First-principles data

| Formula | Symmetry | System | Functional | Result | observed |
|---|---|---|---|---|---|
| In4P3As | I-42m | - | DFT-LDA | frequency of the lowest Γ-point optical mode (negative values denote imaginary frequencies) 61.02 cm^-1 | - |
| D022 TiAl₃ | I4/mmm | - | DFT (PBEsol) | frequency of the lowest Γ-point optical mode (negative values denote imaginary frequencies) 202.9 cm^-1; phonon-limited basal-plane resistivity at 300 K 9.733 uOhm cm; e-ph resistivity at 300 K (I ∥ c) 10.49 uOhm cm; e-ph coupling constant 0.161; electronic mean free path at T = 300 K 15.32 nm | TiAl3 (I4/mmm): resistivity = 20 μΩ cm (film, approximate value) |
| tetragonal YInN₂ | P4̄m2 | - | DFT (PBEsol) | frequency of the lowest Γ-point optical mode (negative values denote imaginary frequencies) 131.8 cm^-1; average ε_∞ 7.270; isotropic average of the lattice thermal conductivity tensor at 300 K 38.54 W/(m·K); lattice thermal conductivity κ_⊥ (normal to c) at 300 K 44.58 W/(m·K); c-axis phonon thermal conductivity κ_ph at T = 300 K 26.47 W/(m·K); orientation-averaged phonon thermal conductivity at 300 K for isotopically pure material 38.65 W/(m·K) | - |
| NiRuAl | P3m1 | on the lattice of NiCuAl | MACE-MPA-0 (machine-learned potential) | frequency of the lowest Γ-point optical mode (negative values denote imaginary frequencies) 128.2 cm^-1 | - |
| cubic Mg₂Sn | - | - | MACE-MPA-0 (machine-learned potential) | frequency of the lowest Γ-point optical mode (negative values denote imaginary frequencies) 190.2 cm^-1 | - |
| L12 ScAl3 | Pm-3m | at 2.5 GPa | PBE+D2 | frequency of the lowest Γ-point optical mode (negative values denote imaginary frequencies) 228.6 cm^-1 | - |
| anatase TiO₂ | I4₁/amd | (110) plane strained biaxially by +1.5% | DFT (PBEsol) | frequency of the lowest Γ-point optical mode (negative values denote imaginary frequencies) 132.4 cm^-1; isotropic average of the lattice thermal conductivity tensor at 300 K 8.479 W/(m·K); lattice thermal conductivity κ_⊥ (normal to c) at 300 K 10.19 W/(m·K); c-axis phonon thermal conductivity κ_ph at T = 300 K 5.056 W/(m·K); orientation-averaged phonon thermal conductivity at 300 K for isotopically pure material 8.501 W/(m·K) | TiO2 (I41/amd): thermal conductivity = 13.9 W/(m K) (film, 345 nm, in the basal plane, 295 K, beam-offset time-domain thermoreflectance), thermal conductivity = 4.3 W/(m K) (film, 345 nm, along c, 295 K, time-domain thermoreflectance); TiO2 (anatase, I41/amd): thermal conductivity = 5.7 W/(m K) (300 nm polycrystalline sputtered film, through-thickness, electrical conductivity below 3 S/m, pulsed light heating thermoreflectance) |
| trigonal Hf₂TaC₂N | P3̄m1 | - | DFT (PBEsol) | frequency of the lowest Γ-point optical mode (negative values denote imaginary frequencies) 107.1 cm^-1; phonon-limited basal-plane resistivity at 300 K 14.96 uOhm cm; e-ph resistivity at 300 K (I ∥ c) 23.23 uOhm cm; e-ph coupling constant 0.514; electronic mean free path at T = 300 K 7.323 nm | - |